With DFT-PBEsol, we obtain for gamma-VH₂ in #225 (-1.5% biaxial strain in (001), no Poisson relaxation) a mean density of states in a window of roughly ±0.2 eV centred on EF of 0.434 states/eV per atom, an average Fermi velocity of 3.669 10⁵ m/s, a polarization-averaged intraband plasma energy of 5.297 eV, a Drude ħω_p (ab-plane component) of 5.241 eV, a ħω_p,c of 5.409 eV and a bulk resistivity × MFP, directional mean of 6.928 10⁻¹⁶ Ω m².

Calculations on KSnP in P63mc with PET-OMAD-S (machine-learned potential) yield an elastic tensor component C44 of 16.68 GPa, a Voigt-Reuss-Hill Poisson ratio ν_VRH of 0.256, a polycrystalline longitudinal sound velocity of 3.821 km/s, a shear sound speed (polycrystalline) of 2.187 km/s and an elastic Debye temperature θD of 236.2 K.

With DFT-PBEsol, we obtain for ζ′-Au₅Sn (+2.4% axial strain in the [0001] direction) (remark: doubtful) an energy difference ΔE with respect to the unstrained lattice of 3.694 meV/atom.

Calculations on rhombohedral In1 N2 Sc1 in #160 (biaxial ε∥ = +0.8%, (0001) plane) with DFT-PBEsol yield a shear sound speed (polycrystalline) of 2.989 km/s and an elastic Debye temperature θD of 405.9 K.

Calculations on face-centered cubic Au with DFT-PBE yield a cell volume per atom of 17.9 Å³/atom. As measured, Au (Fm-3m) has a volume of 16.96 Å³/atom (diffraction).

Calculations on LiPtAl2 in Fm-3m (on the lattice of LiPtGa2) with PET-OMAD-S (machine-learned potential) (remark: without LO-TO splitting) yield a highest optical phonon frequency at Γ of 405 cm⁻¹.

With DFT-PBEsol, we obtain for B1 KBr (at a pressure of 1.5 GPa) (remark: without LO-TO splitting) a highest optical phonon frequency at Γ of 134 cm⁻¹. Experiment gives KBr (Fm-3m) a highest zone-centre phonon of 115 cm⁻¹ (film, far-infrared transmission).

With B3LYP, we obtain for antifluorite Na₂S (at a pressure of 4 GPa) a computed Eg of 4.41 eV.

With DFT-PBEsol, we obtain for cubic LiI (biaxial ε∥ = +0.75%, (001) plane) a lowest optical phonon frequency at Γ (imaginary shown as negative) of 145.7 cm⁻¹.

With DFT-r2SCAN, we obtain for TiW3 in P4/mmm a resistivity–mean free path product in the basal plane of 6.834 10⁻¹⁶ Ω m² and a ρλ figure of merit for c-axis transport of 7.940 10⁻¹⁶ Ω m².

With DFT-PBEsol, we obtain for antifluorite Li2Se in Fm-3m (+1% biaxial strain in the (111) plane) (remark: without LO-TO splitting) a highest optical phonon frequency at Γ of 349 cm⁻¹.

Calculations on rhombohedral F1 Lu1 O1 in #166 with DFT-PBE yield a cell volume per atom of 12.8 Å³/atom.

With DFT (LDA), we obtain for tetragonal Al2 As1 P1 in #115 (periodic 1/1 multilayer) a cell volume per atom of 21.1 Å³/atom.

With DFT-PBEsol, we obtain for rock-salt LiCl (biaxial ε∥ = +2.4%, (001) plane) a density of 2.103 g cm⁻³, an average nearest-neighbor distance ⟨dNN⟩ of 2.493 Å, a smallest first-neighbour distance of lithium of 2.493 Å, a largest Li–ligand distance in the first coordination shell of 2.591 Å and a strain component in the direction normal to (001) of -1.466 %. When unstrained LiCl (rock salt, Fm-3m) is measured, the density is 2.068 g/cm³ (295 K, X-ray density).

With DFT-PBEsol, we obtain for Li in Fm-3m (+1.2% biaxial strain in the (110) plane) a resistivity ρ at 300 K of 9.5 uOhm cm. In the lab, unstrained Li (Im-3m) shows a resistivity of 9.3 μΩ cm (293 K).

Calculations on zinc-blende ZnSe in #216 (at a pressure of 4 GPa) with GW (G₀W₀@PBE) yield a computed lowest direct bandgap of 2.660 eV. Experimentally, ZnSe (F-43m) at ambient pressure has a band gap of 2.8 eV (0 K).

With DFT-PBEsol, we obtain for hexagonal N2 Nb1 Ti1 in #187 (remark: doubtful) a resistivity ρ at 300 K of 33.6 uOhm cm.

Calculations on trigonal Cu1 S2 Sc1 in #156 with DFT-PBEsol yield a lowest optical phonon frequency at Γ (imaginary shown as negative) of 107.3 cm⁻¹, an average κL at 300 K of 5.324 W m-1 K-1, a κL (⊥ c, 300 K) of 5.865 W m-1 K-1, a c-axis κ_lat at 300 K of 4.243 W m-1 K-1 and a lattice thermal conductivity (κxx + κyy + κzz)/3 at 300 K with one isotope per element of 5.348 W m-1 K-1.

With DFT-PBEsol, we obtain for tetragonal In3 P2 Sb1 in #119 an elastic tensor component C44 of 33.95 GPa, a Voigt-Reuss-Hill Poisson ratio ν_VRH of 0.298, a Vickers hardness HV from an empirical formula of 3.994 GPa, a polycrystalline longitudinal sound velocity of 4.214 km/s, a shear sound speed (polycrystalline) of 2.261 km/s and an elastic Debye temperature θD of 246.8 K.

With DFT-PBEsol, we obtain for Hf2NbCN2 in P3m1 a K0 of 282 GPa.

With DFT-r2SCAN, we obtain for trigonal Mg2 N2 Zn1 in #164 (remark: doubtful) a directionally averaged hole effective mass (harmonic mean) of 0.762 mₑ.

With MACE-MPA-0 (machine-learned potential), we obtain for trigonal C1 Hf1 N1 Nb1 in #156 a cell volume per atom of 11.6 Å³/atom.

Calculations on cubic Ge1 Pd1 Ti1 in #216 with DFT (LDA) yield a lowest optical phonon frequency at Γ (imaginary shown as negative) of 212.8 cm⁻¹.

With DFT-r2SCAN, we obtain for B11 ZrAg (at a pressure of 12 GPa) a resistivity–mean free path product in the basal plane of 11.32 10⁻¹⁶ Ω m² and a ρλ figure of merit for c-axis transport of 15.36 10⁻¹⁶ Ω m².

With PET-OMAD-S (machine-learned potential), we obtain for Pt2Ga3 in P-3m1 a Hill-averaged shear modulus GH of 44.41 GPa, an E_Hill of 120.4 GPa, an elastic tensor component C11 of 187.1 GPa, an elastic tensor component C12 of 102.1 GPa, an elastic tensor component C13 of 111.8 GPa and an elastic tensor component C33 of 233.2 GPa.

Calculations on ScSe in P63/mmc with optB88-vdW yield a cell volume per atom of 21.0 Å³/atom. In the lab, ScSe (Fm-3m) shows a volume of 20.09 Å³/atom (diffraction).

Calculations on orthorhombic Cd1 Mg1 in #51 with DFT-r2SCAN yield a cell volume per atom of 20.8 Å³/atom. In experiments on it, the volume is 21.31 Å³/atom (diffraction).

Calculations on trigonal Al1 In1 N2 in #156 (biaxial ε∥ = +1.6%, (0001) plane) with GW (G₀W₀@PBE) yield a computed Eg of 1.90 eV. Experiment gives Al0.5In0.5N (alloy, wurtzite, P63mc) an optical gap of 2.56 eV (film, sputtered on sapphire, degenerate n-type 10^20-10^21 cm-3, Burstein-Moss shifted).

Calculations on antifluorite Li₂O with DFT-PBEsol yield a Hill-averaged shear modulus GH of 72.54 GPa, an E_Hill of 169.1 GPa, an elastic tensor component C11 of 209.8 GPa, an elastic tensor component C12 of 21.61 GPa and an elastic tensor component C44 of 60.90 GPa. In the lab, it shows a Young's modulus of 140 GPa (ceramic), a C11 of 202 GPa (300 K, inelastic neutron scattering), a C12 of 21.5 GPa (300 K, inelastic neutron scattering) and a C44 of 59 GPa (300 K, inelastic neutron scattering).

With DFT-PBEsol, we obtain for rhombohedral Ca1 Ge2 Mg1 O6 in #148 a density of 4.132 g cm⁻³, an average nearest-neighbor distance ⟨dNN⟩ of 1.941 Å, a cell parameter a of 5.030 Å, a cell length c of 16.81 Å and a mean distance between the germanium site and the 3 closest atoms of 1.871 Å.

With DFT-r2SCAN, we obtain for tetragonal Ta3 W1 in #123 a mean density of states in a window of roughly ±0.2 eV centred on EF of 1.024 states/eV per atom, an average Fermi velocity of 5.777 10⁵ m/s, a polarization-averaged intraband plasma energy of 7.825 eV, a Drude ħω_p (ab-plane component) of 8.043 eV, a ħω_p,c of 7.368 eV and a bulk resistivity × MFP, directional mean of 5.435 10⁻¹⁶ Ω m².

With DFT (LDA), we obtain for Cu3Sn in P63/mmc a cell volume per atom of 13.4 Å³/atom. Measurements on Cu3Sn (Cmcm) find a volume of 14.27 Å³/atom (293 K, diffraction).